Simulation summary

Crystal & Space group & System & Method & Remark & Result & experiment \\
\hline
CsNaPb2F6 & R3 & - & WC & - & theoretical minimum vertical band gap 3.913 eV & - \\
Ag$_2$H$_2$PCl & No. 6 & - & PBEsol+D3(BJ) & doubtful: it includes the strain energy of another functional's geometry & formation enthalpy 0.2 eV/atom & - \\
ZnCoCs$_6$Cl$_{10}$ & No. 121 & - & PET-OMat-S (machine-learned potential) & without LO-TO splitting & highest-frequency Γ mode without LO–TO splitting 301 1/cm & - \\
Rb3K3Ag2O2 & P-4m2 & - & PBE+D4 & - & formation enthalpy -0.5 eV/atom & - \\
NbNaO$_3$ & No. 161 & - & DFT-LDA & - & average volume per atom 12 Å3/atom & volume = 11.93 Å³/atom (84 K, diffraction) \\
Ga$_2$Mn$_3$V$_3$N$_2$ & No. 115 & biaxial ε$_∥$ = -1.5%, (110) plane & GGA-PBE & - & electronic density of states near the Fermi level (within about 0.2 eV) 0.862 states/eV per atom; near-E$_F$ spin polarization -3.72 %; maximum atom-resolved spin moment 1.784 Bohr magnetons; energy difference ΔE with respect to the unstrained lattice 5.602 meV/atom; avg. in-plane stress (+ = tension) -5.196 GPa & - \\
YGa2AlN4 & Pm & +1.6% biaxial strain in the (001) plane & HSE06@PBE & - & theoretical band-gap energy 2.5 eV & - \\
Hf$_2$PbSrO$_6$ & No. 121 & - & MACE-MPA-0 (machine-learned potential) & - & formation enthalpy -3.1 eV/atom & - \\
TiHfS$_4$ & No. 164 & biaxial ε$_∥$ = -2%, (0001) plane & optB88-vdW & - & average volume per atom 20 Å3/atom & - \\
In2Al2As3P & Pmm2 & - & PBEsol+D3(BJ) & doubtful: it includes the strain energy of another functional's geometry & relative energy vs. Fmm2 ordering 0.317 meV/atom & - \\
MgZnSn2O6 & R3 & - & GGA-PBE & - & average volume per atom 12 Å3/atom & - \\
α′-Ag3In & Pm-3m & +1% uniaxial strain along [001] & MACE-MPA-0 (machine-learned potential) & - & average volume per atom 19 Å3/atom & unstrained Ag3In (Pm-3m): volume = 17.79 Å³/atom (diffraction) \\